According to r2SCAN, La5OsSe4 (space group I4/m) has a cell volume per atom of 29.0 Å³/atom. At the PET-OMAD-S (machine-learned potential) level, monoclinic As3 Nb4 Sb3 Ta2 (space group Cm) shows a cell volume per atom of 19.0 Å³/atom. At the MS2 level, CrMn2 (space group Fd-3m) shows a cell volume per atom of 10.8 Å³/atom. Measurements on Ti (P63/mmc) find a volume of 17.64 Å³/atom (diffraction). At the PET-MAD-S 1.6 (machine-learned potential) level, orthorhombic Ti (titanium) (space group Cccm) shows a cell volume per atom of 17.3 Å³/atom. At the PBEsol level, In8C4S2TeSe (space group Imm2) shows a cell volume per atom of 17.7 Å³/atom. Experiment gives Cd1 O4 U1 (Cmmm) a volume of 14.09 Å³/atom (diffraction). According to r2SCAN+SOC, rhombohedral Cd1 O4 U1 (space group R-3m) has a cell volume per atom of 12.6 Å³/atom. According to PET-MAD-S 1.6 (machine-learned potential), tetragonal Ga2 Ge1 Te4 (space group I-4m2) has a cell volume per atom of 27.8 Å³/atom. According to PET-OMAD-S (machine-learned potential), tetragonal Hg4 S1 Se2 Te1 (space group I-42m) has a cell volume per atom of 29.3 Å³/atom. According to MACE-MPA-0 (machine-learned potential), orthorhombic Mo4 W3 (space group Fmm2) (+1.6% uniaxial strain along [001]) has a cell volume per atom of 15.9 Å³/atom. When Cu1 Ge1 La3 S7 (P63) is measured, the volume is 22.41 Å³/atom (296 K, diffraction). At the HSE06 level, hexagonal Cu1 Ge1 La3 S7 (space group P63) shows a cell volume per atom of 22.8 Å³/atom. According to r2SCAN, tetragonal Al3 Fe2 Ni1 (space group P4/mmm) has a cell volume per atom of 11.6 Å³/atom. According to PBEsol, orthorhombic ordered Sn0.6Ge0.4 (space group Imm2) has a cell volume per atom of 29.7 Å³/atom. At the HSE06 level, tetragonal Mo4 Nb3 W1 (space group P4/mmm) shows a cell volume per atom of 16.2 Å³/atom. Experimentally, unstrained Gd2O3 (Ia-3) has a volume of 15.70 Å³/atom (diffraction). According to PET-OMat-S (machine-learned potential), hexagonal gadolinia (+1.6% biaxial strain in the (11-20) plane) has a cell volume per atom of 14.7 Å³/atom. At the PBEsol level, Ir6Cu3AlIn2 (space group C2/m) shows a cell volume per atom of 14.3 Å³/atom. At the PBEsol level, tetragonal Hf1 In1 Pt9 Ti1 (space group I4/mmm) (at 2 GPa) shows a cell volume per atom of 15.4 Å³/atom. At the PBEsol level, cubic Pb7 Se8 Sn1 (space group Fm-3m) (-0.5% biaxial strain in the (001) plane) shows a cell volume per atom of 27.8 Å³/atom. At the PBEsol level, trigonal Au1 Cu1 Pd2 Sn2 (space group P3m1) (+0.5% uniaxial strain along [1-100]) shows a cell volume per atom of 16.7 Å³/atom. At the r2SCAN+rVV10 level, AlSbSe (space group Cm) shows a cell volume per atom of 29.6 Å³/atom. At the N12 level, hexagonal Cs4 P1 Rb2 Sb1 (space group P-6m2) shows a cell volume per atom of 48.9 Å³/atom. At the HSE06 level, tetragonal Ag5 Sc4 Zr1 (space group P4/mmm) shows a cell volume per atom of 20.2 Å³/atom. At the PBEsol level, orthorhombic Au1 Cu7 In1 (space group Imm2) shows a cell volume per atom of 13.1 Å³/atom. At the r2SCAN level, orthorhombic Co1 Sc1 Zn1 (space group Imma) (-1% biaxial strain in the (100) plane) shows a cell volume per atom of 14.5 Å³/atom. In the lab, Cu1 Nb1 O3 (C2/m) shows a volume of 13.54 Å³/atom (diffraction). According to LDA, monoclinic Cu1 Nb1 O3 (space group P21/c) has a cell volume per atom of 10.6 Å³/atom.